Simulation summary

Within PBE+D3, ordered SbSBr₀.₂₅I₀.₇₅ (space group Pm, No. 6) (uniaxially strained by -0.5% along [001]) (remark: doubtful) is found to have a hole mass (harmonic mean over directions) of 1.306 m_e. Within PET-OMAD-S (machine-learned potential), ordered Hg₀.₄Zn₀.₆S₀.₈Se₀.₂ (space group R3m, No. 160) is found to have a formation energy of -0.52 eV per atom. Zn2STe (space group P3m1) (+1.12% shear strain between [1-100] and [11-20]) was studied in RPBE+D3, where its hole mass (harmonic mean over directions) equals 0.271 m_e. Ag₂HgO₂ (space group I4/mmm, No. 139) was studied in r²SCAN, where its density of states within about 0.2 eV of the Fermi level equals 0.239 states/eV per atom. In₄SbBi₃ (space group Amm2, No. 38) (uniaxially strained by -0.8% along [010]) was studied in SevenNet-l3i5 (machine-learned potential), where its energy relative to the unstrained cell equals 0.085 meV/atom and its uniaxial stress, positive in tension equals -0.111 GPa. Within rigid-ion Morse (force field), ordered Mg₀.₂₅Zn₀.₇₅O (space group Amm2, No. 38) ((010) biaxial strain, ε = -3.6%) is found to have an energy relative to the unstrained cell of 22.51 meV/atom and a mean in-plane stress, positive in tension of -8.393 GPa. YLuO₃ (space group P3m1, No. 156) was studied in r²SCAN, where its hole mass (harmonic mean over directions) equals 0.940 m_e. Within LDA, Sc₂CuS₃Se (space group P6̄m2, No. 187) (uniaxially strained by +1.5% along [112̄0]) is found to have a magnetic moment of 0.05 μB per atom. Within PBEsol, AgNa₃O₂ (space group R3̄m, No. 166) is found to have a formation energy of -0.87 eV per atom. MnFeCo6 (space group P4/mmm) (+2.4% biaxial strain in the (100) plane) was studied in PBE, where its magnetic moment equals 1.52 μB per atom. HfSn₃O₈ (space group P4̄2m, No. 111) (under an applied pressure of 6 GPa) was studied in r²SCAN, where its hole mass (harmonic mean over directions) equals 1.275 m_e. VBC (space group P6̄m2, No. 187) was studied in r²SCAN, where its density of states within about 0.2 eV of the Fermi level equals 0.572 states/eV per atom and its mean Fermi velocity equals 4.595 10⁵ m/s. Within PBEsol, TiSiO₄ (space group Cmmm, No. 65) (uniaxially strained by -1.5% along [100]) is found to have a calculated smallest direct gap of 0.880 eV. Within PBEsol, Sc2InAlN4 (space group R-3m) (R-3m order with 20% unlike pairs) is found to have a formation energy of -1.28 eV per atom. CuAu-ordered GaP₀.₅As₀.₅ (space group P4̄m2, No. 115) ((001) biaxial strain, ε = -3%) was studied in PBE, where its energy relative to the unstrained cell equals 16.12 meV/atom and its mean in-plane stress, positive in tension equals -3.949 GPa. Within PBE+D3(BJ), BiTaTe₄ (space group P6̄m2, No. 187) is found to have a density of states within about 0.2 eV of the Fermi level of 0.859 states/eV per atom. Ta₂O₅ (space group Cmmm, No. 65) (+3% [010]/[100] shear strain) was studied in PBE (remark: doubtful), where its electron effective mass equals 0.44 electron masses. ordered GeS₀.₅Se₀.₅ (space group R3̄m, No. 166) was studied in rev-vdW-DF2, where its formation energy equals -0.35 eV per atom. Within AM05, anatase-type ZrO₂ (remark: doubtful: it includes the strain energy of another functional's geometry) is found to have an energy relative to the P21/c structure of 29.29 meV/atom. TaMo2N3 (space group P-6m2) (-1% uniaxial strain along [0001]) was studied in PET-OMat-S (machine-learned potential), where its energy relative to the unstrained cell equals 1.804 meV/atom and its uniaxial stress, positive in tension equals -5.697 GPa. Within LDA, tetragonal TlInSe₂ is found to have a volume of 26.0 Å³ per atom. In the lab, TlInSe2 (I4/mcm) shows a volume of 27.77 Å³/atom (diffraction). MnP-type FeP ((001) biaxial strain, ε = -1%) was studied in PBE, where its longest distance from P to its first shell of neighbours equals 2.582 Å and its strain normal to the (001) plane equals 0.653 %. Within PBEsol, Hf₂Au (space group I4/mmm, No. 139) ((001) biaxial strain, ε = +0.75%) is found to have a volume of 19.9 Å³ per atom. Experiment gives unstrained Hf2Au (I4/mmm) a volume of 20.19 Å³/atom (diffraction). SrTi2SnO6 (space group P4/mmm) was studied in PBEsol (remark: without LO-TO splitting), where its highest zone-center phonon equals 789 cm⁻¹. Within PBEsol, ordered Ta₀.₅Nb₀.₅O₂ (space group Cmmm, No. 65) is found to have a lattice constant a of 6.972 Å, a lattice constant b of 6.979 Å, a lattice constant c of 2.880 Å, a density of 8.008 g/cm³ and a mean distance to the nearest neighbour of 2.013 Å. Within PBE, Ni₇Pt (space group Fm3̄m, No. 225) is found to have a volume of 11.6 Å³ per atom. Within PBE, ordered Mg₀.₃₇₅Zn₀.₆₂₅Te (space group Pm, No. 6) is found to have an electron effective mass of 0.12 electron masses. Within PET-OMat-S (machine-learned potential), an isolated sheet of ordered In₀.₅Ga₀.₅Te (remark: without LO-TO splitting) is found to have a highest zone-center phonon of 231 cm⁻¹. Within PBE+D3(BJ), HfGe₂SiO₈ (space group Pmm2, No. 25) is found to have a calculated smallest direct gap of 2.683 eV. Within GW (G0W0@PBE), wurtzite GaN (space group P63mc) is found to have a calculated smallest direct gap of 2.897 eV. In the lab, GaN (P63mc) shows a band gap of 3.4 eV (wurtzite, at Γ). Within rVV10, Cd₃Sn₂CuO₆ (space group P4mm, No. 99) is found to have a formation energy of -0.94 eV per atom. Sr₂FeTeO₆ (space group Fm3̄m, No. 225) was studied in PBE, where its largest spin moment on one atom equals 3.621 μB.